Simulation summary

LuAlGeO5 in Pbam, #55
functional: r2SCAN
density ρ: 7.13 g/cm3
ΔE vs. competing phases: -4 meV/atom
E_coh per atom: 6.24 eV atom⁻¹

LiAg2SbS4 in Pmn2_1, #31
functional: r2SCAN
net spin moment: 0.0 Bohr magnetons per atom

Ca5SnSi2O8I4 in P1, #1
functional: r2SCAN
calculated VBM–CBM gap: 4.1 eV

Fe2GaAs2 in Pm, #6
functional: r2SCAN
formation energy per atom: 0.0 eV atom⁻¹

Mg3CoO4 in R-3m, #166, double counting: following, kelvin: 600
functional: r2SCAN+DMFT at 600 K, paramagnetic
band gap of the paramagnetic state from DMFT: 5.0 eV
largest screened local moment along one axis from paramagnetic DMFT: 2.88 μ_B
largest DMFT instantaneous on-site magnetic moment (z component): 2.90 μ_B

MgVO2 in P4/mmm, #123, temperature: 300
functional: Boltzmann equation in r2SCAN+U
remark: without scattering by spins
average lattice thermal conductivity at room temperature (r2SCAN+U): 41.0 W m-1 K-1
lowest directional κL at room temperature (r2SCAN+U, phonon BTE): 35.86 W m-1 K-1
lattice thermal conductivity anisotropy κ_max/κ_min at room temperature (r2SCAN+U, BTE): 1.22

PbGaSbO6 in P42nm
functional: r2SCAN
bulk elastic modulus: 188 GPa

tin monoselenide (SnSe) in Pnnm, #58
functional: HSE06
formation energy per atom: -0.4 eV atom⁻¹
experimental value: SnSe (Pnma): formation enthalpy -91 kJ/mol, or -0.47 eV/atom (298 K, thermochemical tables)